{"formula": "Ca6SnBiN2", "sg": "Fm-3m", "xc": "PBEsol", "νH": 0.198, "polycrystalline longitudinal sound velocity [km/s]": 5.201, "speed of sound (shear waves, polycrystal) [km/s]": 3.192, "Debye temperature from elastic wave velocities [K]": 370.6}
{"formula": "LiGaF4", "sg": "P-43m", "xc": "PBEsol", "νH": 0.382}
{"formula": "alpha-elemental tin", "sg": "Fd-3m", "xc": "r2SCAN", "νH": 0.260, "empirically predicted hardness HV [GPa]": 3.805, "polycrystalline longitudinal sound velocity [km/s]": 3.735, "speed of sound (shear waves, polycrystal) [km/s]": 2.126, "Debye temperature from elastic wave velocities [K]": 214.4, "experimental value": "Debye temperature = 210 K (gray); Sn (I41/amd): Knoop hardness = 7.2 kgf/mm², or 0.0706 GPa (polycrystal, 50 g load), longitudinal speed of sound = 3380 m/s (293 K), transverse speed of sound = 1594 m/s (293 K); Sn (beta (white tin), I41/amd): Poisson's ratio = 0.33"}
{"formula": "cubic GeTiO3", "xc": "PBEsol", "νH": 0.306, "polycrystalline longitudinal sound velocity [km/s]": 8.002, "speed of sound (shear waves, polycrystal) [km/s]": 4.232, "Debye temperature from elastic wave velocities [K]": 626.9}
{"formula": "NaRbAu2", "sg": "Fm-3m", "xc": "PBEsol", "νH": 0.450, "polycrystalline longitudinal sound velocity [km/s]": 2.190, "speed of sound (shear waves, polycrystal) [km/s]": 0.661, "Debye temperature from elastic wave velocities [K]": 75.66}
{"formula": "MgTe", "sg": "Fm-3m", "xc": "PBE", "remark": "doubtful", "νH": 0.229}
{"formula": "Ti4CN3", "sg": "Pm-3m", "case": "at 7.5 GPa", "xc": "PBEsol", "νH": 0.216, "polycrystalline longitudinal sound velocity [km/s]": 10.65, "speed of sound (shear waves, polycrystal) [km/s]": 6.412, "Debye temperature from elastic wave velocities [K]": 1008}
{"formula": "MgHgAl4O8", "sg": "F-43m", "xc": "PBEsol", "νH": 0.328, "polycrystalline longitudinal sound velocity [km/s]": 7.282, "speed of sound (shear waves, polycrystal) [km/s]": 3.686, "Debye temperature from elastic wave velocities [K]": 566.6}
{"formula": "CSiO4", "sg": "F-43m", "xc": "LDA", "νH": 0.339, "polycrystalline longitudinal sound velocity [km/s]": 11.24, "speed of sound (shear waves, polycrystal) [km/s]": 5.546, "Debye temperature from elastic wave velocities [K]": 785.7}
{"formula": "Cu (copper)", "sg": "Fm-3m", "xc": "EAM (force field)", "νH": 0.344, "polycrystalline longitudinal sound velocity [km/s]": 4.753, "speed of sound (shear waves, polycrystal) [km/s]": 2.317, "Debye temperature from elastic wave velocities [K]": 340.3, "experimental value": "Poisson's ratio = 0.343 (A1 (fcc)), longitudinal speed of sound = 4.76 km/s (polycrystal, 295 K), transverse speed of sound = 2.26 km/s (polycrystal, 293 K), Debye temperature = 315 K (fcc, mean value)"}
{"formula": "zinc-blende cadmium(II) selenide", "xc": "AM05", "νH": 0.353, "polycrystalline longitudinal sound velocity [km/s]": 3.555, "speed of sound (shear waves, polycrystal) [km/s]": 1.696, "Debye temperature from elastic wave velocities [K]": 185.7, "experimental value": "CdSe (P63mc): Poisson's ratio = 0.37, longitudinal speed of sound = 3.63 km/s, transverse speed of sound = 1.622 km/s (polycrystal, 295 K, ultrasonic pulse-echo), Debye temperature = 181 K"}
{"formula": "zinc-blende gallium(III) arsenide", "sg": "F-43m", "xc": "PBEsol", "νH": 0.243, "empirically predicted hardness HV [GPa]": 6.529, "polycrystalline longitudinal sound velocity [km/s]": 4.902, "speed of sound (shear waves, polycrystal) [km/s]": 2.858, "Debye temperature from elastic wave velocities [K]": 333.4, "experimental value": "Poisson's ratio = 0.24, Knoop hardness = 750 kgf/mm² (50 g load), longitudinal speed of sound = 5.2 km/s (cubic), transverse speed of sound = 3.35 km/s (300 K), Debye temperature = 360 K (300 K)"}
{"formula": "luzonite-type In3GaAs4", "sg": "P-43m", "xc": "r²SCAN+rVV10", "νH": 0.280, "empirically predicted hardness HV [GPa]": 4.904, "polycrystalline longitudinal sound velocity [km/s]": 4.374, "speed of sound (shear waves, polycrystal) [km/s]": 2.418, "Debye temperature from elastic wave velocities [K]": 268.4}
{"formula": "TiC", "sg": "Fm-3m", "case": "on the lattice of TiN", "xc": "PBEsol", "νH": 0.236, "polycrystalline longitudinal sound velocity [km/s]": 10.88, "speed of sound (shear waves, polycrystal) [km/s]": 6.398, "Debye temperature from elastic wave velocities [K]": 1004, "experimental value": "unstrained TiC (Fm-3m): longitudinal speed of sound = 10.09 km/s (ceramic, 96% dense, pulse-echo ultrasonic), transverse speed of sound = 6.1 km/s (ceramic, 96% dense, pulse-echo ultrasonic), Debye temperature = 940 K (from elastic constants, per gram-atom of alloy); unstrained TiC (rock salt, Fm-3m): Poisson's ratio = 0.182"}
{"formula": "Mo3Pt", "sg": "Pm-3m", "xc": "PBE", "νH": 0.310, "polycrystalline longitudinal sound velocity [km/s]": 5.730, "speed of sound (shear waves, polycrystal) [km/s]": 3.009, "Debye temperature from elastic wave velocities [K]": 399.8}
{"formula": "B2 cobalt monoaluminide", "xc": "PBE", "νH": 0.246, "polycrystalline longitudinal sound velocity [km/s]": 7.279, "speed of sound (shear waves, polycrystal) [km/s]": 4.221, "Debye temperature from elastic wave velocities [K]": 616.4, "experimental value": "Debye temperature = 630 K (calorimetric, adiabatic low-temperature calorimetry)"}
{"formula": "cubic caesium cadmium chloride", "xc": "RPBE", "νH": 0.287, "polycrystalline longitudinal sound velocity [km/s]": 3.296, "speed of sound (shear waves, polycrystal) [km/s]": 1.800, "Debye temperature from elastic wave velocities [K]": 187.3}
{"formula": "cubic perovskite magnesium metastannate", "xc": "PBE", "νH": 0.304, "polycrystalline longitudinal sound velocity [km/s]": 7.118, "speed of sound (shear waves, polycrystal) [km/s]": 3.777, "Debye temperature from elastic wave velocities [K]": 533.9}
{"formula": "HfSiO4 (hafnium orthosilicate)", "sg": "F-43m", "xc": "PBE", "νH": 0.404, "polycrystalline longitudinal sound velocity [km/s]": 6.479, "speed of sound (shear waves, polycrystal) [km/s]": 2.598, "Debye temperature from elastic wave velocities [K]": 307.5}
{"formula": "CsSe2O6", "sg": "Fd-3m", "xc": "PBE", "νH": 0.201, "polycrystalline longitudinal sound velocity [km/s]": 6.461, "speed of sound (shear waves, polycrystal) [km/s]": 3.952, "Debye temperature from elastic wave velocities [K]": 543.1}
{"formula": "rock-salt SrS", "sg": "Fm-3m", "xc": "r2SCAN", "νH": 0.226, "polycrystalline longitudinal sound velocity [km/s]": 5.257, "speed of sound (shear waves, polycrystal) [km/s]": 3.128, "Debye temperature from elastic wave velocities [K]": 341.0}
{"formula": "ZnCd3Se4", "sg": "P-43m", "xc": "WC", "νH": 0.363, "polycrystalline longitudinal sound velocity [km/s]": 3.845, "speed of sound (shear waves, polycrystal) [km/s]": 1.784, "Debye temperature from elastic wave velocities [K]": 199.6}
{"formula": "NaI", "sg": "Fm-3m", "xc": "LDA", "νH": 0.259, "polycrystalline longitudinal sound velocity [km/s]": 3.039, "speed of sound (shear waves, polycrystal) [km/s]": 1.733, "Debye temperature from elastic wave velocities [K]": 182.3, "experimental value": "Poisson's ratio = 0.28, longitudinal speed of sound = 2.731 km/s (NaCl structure, polycrystal, derived from elastic constants and density, VRH average), transverse speed of sound = 1.518 km/s (NaCl structure, polycrystal, derived from elastic constants and density, VRH average), Debye temperature = 167 K (single crystal, from elastic constants, sound velocities measured down to 4.2 K)"}
{"formula": "zinc-blende lithium bromide", "xc": "PBEsol", "νH": 0.366, "speed of sound (shear waves, polycrystal) [km/s]": 1.445, "Debye temperature from elastic wave velocities [K]": 167.0, "experimental value": "LiBr (Fm-3m): Poisson's ratio = 0.256 (298 K, isotropic value quoted from compiled elastic data); LiBr (NaCl structure, Fm-3m): Debye temperature = 249 K (298 K, from elastic constants); LiBr (rock salt, Fm-3m): transverse speed of sound = 2.083 km/s (295 K, Hill average of single-crystal elastic constants, ultrasonic pulse)"}